Computed values

H-phase AlTi₂C, -2% uniaxial strain along [1-100] | HSE | density of electronic states g(E) within roughly 0.2 eV on either side of the Fermi level 0.241 states/eV per atom | elastic strain energy 5.907 meV/atom | axial stress under uniaxial loading (tensile positive) -6.835 GPa
anatase (TiO₂), +2.25% shear strain between [001] and [100] | GFN1-xTB (tight binding) | elastic strain energy 0.635 meV/atom | shearing stress 0.956 GPa
cubic FeBaO₃ (Pm3̄m, no. 221), +1.2% uniaxial strain along [001] | MACE-MPA-0 (machine-learned potential) | volume per atom 13.1 Å³ per atom; vs experiment: unstrained FeBaO3 (R3m): volume = 13.08 Å³/atom (293 K, diffraction)
C₅H₁₂Cl₂N₄OZn (P1̄, no. 2), at 1.5 GPa | r2SCAN+D3(BJ) (remark: doubtful: two programs disagree under rVV10) | electron effective mass m* 3.00 m0
Pd₇NiB₄ (Cm, no. 8), -2.4% uniaxial strain along [001] | r²SCAN | volume per atom 12.3 Å³ per atom
Ni3Sn (Pm-3m), on the lattice of Ni3Fe | GGA-PBEsol | average nearest-neighbor distance 2.465 angstrom | average distance from the Sn site to its 12 nearest neighbors 2.465 angstrom
C8H7Cl4N2O2 (P21/m), at 1.5 GPa | HSE06+D3(BJ) | volume per atom 10.9 Å³ per atom; vs experiment: C8H7Cl4N2O2 (P21/m) at ambient pressure: volume = 11.99 Å³/atom (100 K, diffraction)
SbAl₄BAs₆ (P3m1, no. 156) | r²SCAN | heat of formation -0.21 eV per atom
VNiSrBaO₆ (F4̄3m, no. 216) | PET-OMat-S (machine-learned potential) | volume per atom 12.6 Å³ per atom
Rh₂SrS₆ (P3̄1m, no. 162) | r2SCAN-L | volume per atom 20.4 Å³ per atom
W2CrMn (Fm-3m) | HSE | density of electronic states g(E) within roughly 0.2 eV on either side of the Fermi level 0.438 states/eV per atom | mean Fermi speed 4.610 10⁵ m/s | elastic stiffness constant C12 203.6 GPa | elastic stiffness constant C44 157.1 GPa
PtSn₂S₆ (P3̄m1, no. 164) | revTPSS (remark: doubtful: it includes the strain energy of another functional's geometry) | heat of formation -0.42 eV per atom
Cu₃Pt₄Mn (Pmmm, no. 47) | r²SCAN | theoretical energy gap 0.00 eV
AlAgPtRu (F4̄3m, no. 216) | MACE-MPA-0 (machine-learned potential) (remark: without LO-TO splitting) | ω_max(Γ) 208 cm⁻¹
CH3Br (Cmc21) | HSE06+D3 | frequency of the lowest Γ-point optical mode (negative values denote imaginary frequencies) 39.06 cm⁻¹
Pb₄Ti₅ (I4/mmm, no. 139) | MACE-MPA-0 (machine-learned potential) | bulk modulus B 88 GPa